Calculated properties

rev-vdW-DF2 run on zinc blende HfC, uniaxial strain ∥ [111]: +2.4% finished: V/N = 15.7 A^3/atom
rigid-ion Morse (force field) run on MnSnO3 [R3c], -4.5% biaxial strain in the (0001) plane finished: V/N = 11.2 A^3/atom [measured: unstrained MnSnO3 (R-3): volume = 12.02 Å³/atom (diffraction)]
revPBE+D3(BJ) run on t-Te finished: V/N = 30.9 A^3/atom [measured: volume = 34.00 Å³/atom (diffraction)]
SevenNet-l3i5 (machine-learned potential) run on GaAl5PAs5 [P3m1], (0001) biaxial strain, ε = -1.5% finished: V/N = 18.1 A^3/atom
r2SCAN+SOC run on ThSi [P63/mmc], starting from the NiAs-type structure finished: V/N = 28.4 A^3/atom [measured: ThSi (Pnma): volume = 24.08 Å³/atom (diffraction)]
GGA-PBEsol run on Hf2Ti2CrC5 [R-3m], (0001) biaxial strain, ε = +1% finished: V/N = 10.6 A^3/atom
PBE+U run on Bi2Ni4O9 [P21] finished: V/N = 12.9 A^3/atom
GGA-PBE run on LuBiAl2O6 [P4/mmm], under an applied pressure of 7.5 GPa finished: V/N = 10.1 A^3/atom
GGA-PBEsol run on Cu2ClF [P4/mmm] finished: V/N = 13.4 A^3/atom
GGA-PBE run on MnZn [Pm-3m] finished: V/N = 14.1 A^3/atom [measured: volume = 14.47 Å³/atom (diffraction)]
GFN1-xTB (tight binding) run on Mo4SSe7 [Cm] (remark: doubtful: it relaxed to a cell whose proportions differ from the given one's by over 8%) finished: V/N = 20.0 A^3/atom
PET-OMAD-S (machine-learned potential) run on FeB-type YNi, under an applied pressure of 5 GPa finished: V/N = 18.2 A^3/atom [measured: YNi (Pnma) at ambient pressure: volume = 20.34 Å³/atom (diffraction)]
GGA-PBE run on YNb3C3 [P-6m2] finished: V/N = 16.3 A^3/atom
GGA-PBEsol run on TiMoRu6 [P-6m2], (11-20) biaxial strain, ε = -1.6% finished: V/N = 13.6 A^3/atom
PET-OMat-S (machine-learned potential) run on Ge2SeTe [P4/mmm], under an applied pressure of 1.5 GPa finished: V/N = 24.4 A^3/atom
WC run on rock-salt SrS [Fm-3m] finished: V/N = 26.8 A^3/atom [measured: volume = 27.14 Å³/atom (diffraction)]
GGA-PBEsol run on zinc-blende HgSe [F-43m], -2.4% biaxial strain in the (111) plane finished: V/N = 28.3 A^3/atom [measured: unstrained HgSe (F-43m): volume = 28.15 Å³/atom (diffraction)]
r²SCAN run on Nb3AlCN3 [Pmm2] finished: V/N = 10.4 A^3/atom
LDA run on GeSi2O6 [C222], uniaxial strain ∥ [001]: -0.75% finished: V/N = 14.5 A^3/atom
LDA run on GeSb2Se4 [I-4m2], under an applied pressure of 0.5 GPa finished: V/N = 24.7 A^3/atom
LDA run on Pb3GeO4 [Cm] finished: V/N = 16.7 A^3/atom
Stillinger-Weber (force field) run on Cd2HgSe3 [I-4m2] finished: V/N = 27.8 A^3/atom
r²SCAN run on Ge3N4 [P31c] finished: V/N = 12.4 A^3/atom
GGA-PBEsol run on ScBiO2Se [I4mm] finished: V/N = 16.3 A^3/atom
GFN1-xTB (tight binding) run on TiWS3Se [P3m1], +1.5% biaxial strain in the (0001) plane finished: V/N = 17.7 A^3/atom
PW91 run on YPb3 [Pm-3m] finished: V/N = 29.1 A^3/atom [measured: volume = 28.05 Å³/atom (diffraction)]
GFN1-xTB (tight binding) run on IrPtNi6Si8 [Pm] (remark: doubtful: it relaxed to a cell whose proportions differ from the given one's by over 8%) finished: V/N = 14.4 A^3/atom
MACE-MPA-0 (machine-learned potential) run on Pt2Si [P-62m], uniaxial strain ∥ [1-100]: +1.5% finished: V/N = 14.8 A^3/atom [measured: unstrained Pt2Si (I4/mmm): volume = 15.49 Å³/atom (diffraction)]
PET-OMAD-S (machine-learned potential) run on Cd4SSe2Te [Pmm2], uniaxial strain ∥ [010]: +1% finished: V/N = 28.7 A^3/atom
PET-OMat-S (machine-learned potential) run on V3Co2NiSi3 [P3m1] finished: V/N = 13.5 A^3/atom
GGA-PBE run on paraelectric hexagonal YMnO3 finished: V/N = 12.7 A^3/atom [measured: YMnO3 (P63cm): volume = 12.37 Å³/atom (180 K, diffraction)]
GGA-PBE run on Nb3V3SnGe [Pmm2] finished: V/N = 16.3 A^3/atom